{"formula": "epsilon-InSe", "sg": "P-6m2", "case": "+1.6% uniaxial strain along [0001]", "xc": "HSE06+D3", "calculated band gap [eV]": 1.3, "experimental value": "unstrained InSe (P-6m2): band gap = 1.31 eV (4 K, near-band-edge photoluminescence peak)"}
{"formula": "As₃In₄P", "sg": "P-4m2", "xc": "LDA", "calculated band gap [eV]": 0.0}
{"formula": "GaOPZn", "sg": "Pca2₁", "xc": "HSE06", "calculated band gap [eV]": 1.9}
{"formula": "In2NP", "sg": "P3m1", "case": "at 0.5 GPa", "xc": "PBEsol", "calculated band gap [eV]": 0.0}
{"formula": "LiCaN", "sg": "Pnma", "xc": "HSE06", "calculated band gap [eV]": 2.4}
{"formula": "AsCdHfN", "sg": "R-3m", "xc": "HISS", "calculated band gap [eV]": 0.0}
{"formula": "MgO₂Zn", "sg": "P-6m2", "xc": "HSE06", "calculated band gap [eV]": 3.0, "experimental value": "Mg0.5Zn0.5O (alloy): band gap = 4.5 eV (film)"}
{"formula": "Nb₃Pd", "sg": "Pm-3n", "xc": "mBEEF", "calculated band gap [eV]": 0.0}
{"formula": "HgSeTeZn", "sg": "R3m", "xc": "PBEsol+D3(BJ)", "calculated band gap [eV]": 0.0}
{"formula": "In₂O₆TiZn", "sg": "R3", "case": "-1.5% uniaxial strain along [0001]", "xc": "PBEsol", "calculated band gap [eV]": 2.3}
{"formula": "K2BaMo2O8", "sg": "R-3m", "xc": "evGW@r2SCAN", "calculated band gap [eV]": 7.7}
{"formula": "V4SiC2S", "sg": "P-6m2", "xc": "PBEsol", "calculated band gap [eV]": 0.0}